Task: estimate the r2SCAN meta-GGA result for GaAl3SbAs3 (P3m1, trigonal).
Answer: V/N 24.5 A^3/atom

Q: What does r2SCAN meta-GGA give for InAgTeSe (P2/m, monoclinic)?
A: The V/N is 25.9 A^3/atom.

Q: What does DFT (PBEsol) give for MnAu4Mg3 (I4/mmm, tetragonal) ((001) plane strained biaxially by +2.25%)?
A: The V/N is 16.9 A^3/atom.

Q: What does DFT (PBEsol) give for Cd3PrBi2 (P-3m1, trigonal)?
A: The V/N is 26.1 A^3/atom.

Task: estimate the DFT (PBEsol) result for Ga2PAs (Cm) (+2% biaxial strain in the (010) plane).
Answer: V/N 22.0 A^3/atom

Q: What does r2SCAN meta-GGA give for Al5PSb4 (I-4, tetragonal) (under 3 GPa)?
A: The V/N is 26.2 A^3/atom.

Task: estimate the PET-OMAD-S (machine-learned potential) result for ScSbS2 (C2/c).
Answer: V/N 22.9 A^3/atom

Task: estimate the r2SCAN meta-GGA result for Sc3As2Se (C2/m, monoclinic) (C2/m ordering).
Answer: V/N 20.6 A^3/atom

Task: estimate the SCAN result for Pt4GeSi (P4/mmm, tetragonal).
Answer: V/N 15.5 A^3/atom

Task: estimate the r2SCAN meta-GGA result for V2Cr2Al5 (Immm, orthorhombic) ((001) plane strained biaxially by +1%).
Answer: V/N 15.1 A^3/atom

Task: estimate the HSE06 hybrid DFT result for Hf8FeCoZn2 (I4/mmm, tetragonal) (remark: doubtful).
Answer: V/N 19.1 A^3/atom

Q: What does PET-OMat-S (machine-learned potential) give for Ca2Rh (I4/mcm)?
A: The V/N is 26.1 A^3/atom.

Task: estimate the r2SCAN meta-GGA result for Zr2PtSiGe (I4/m, tetragonal).
Answer: V/N 17.3 A^3/atom

Task: estimate the DFT (PBEsol) result for Mg6PbO8 (Fm-3m, cubic).
Answer: V/N 10.7 A^3/atom

Q: What does PET-MAD-S 1.6+D3(BJ) (machine-learned potential) give for Ga7P2As3Sb2 (Cm, monoclinic)?
A: The V/N is 23.3 A^3/atom.

Task: estimate the BEEF-vdW result for AgCuIn2 (P-6m2, hexagonal).
Answer: V/N 20.8 A^3/atom

Q: What does DFT (PBEsol) give for TaFe4Hg (F-43m, cubic)?
A: The V/N is 12.9 A^3/atom.

Q: What does DFT (PBEsol) give for YPd5Al2 (I4/mmm, tetragonal)?
A: The V/N is 15.4 A^3/atom.

Task: estimate the r2SCAN meta-GGA result for Nb12InAl3 (Pmmm) (+1.5% uniaxial strain along [010]).
Answer: V/N 17.8 A^3/atom

As measured, C4H5BrClN3 (P-1) at ambient pressure has a volume of 11.97 Å³/atom (158 K, diffraction).
Task: estimate the rVV10 result for C4H5BrClN3 (P-1) (at 1.5 GPa).
Answer: V/N 10.9 A^3/atom

Q: What does PET-OMat-S (machine-learned potential) give for TaOsAgO6 (P312, trigonal)?
A: The V/N is 13.2 A^3/atom.

Task: estimate the PET-OMat-S (machine-learned potential) result for Pt4PdNi5 (P4/mmm).
Answer: V/N 13.3 A^3/atom

Task: estimate the SevenNet-l3i5 (machine-learned potential) result for Zr2CrWN4 (C2/m, monoclinic).
Answer: V/N 10.8 A^3/atom

Q: What does r2SCAN meta-GGA give for Ti7Te (Fm-3m, cubic) (under 6 GPa)?
A: The V/N is 16.7 A^3/atom.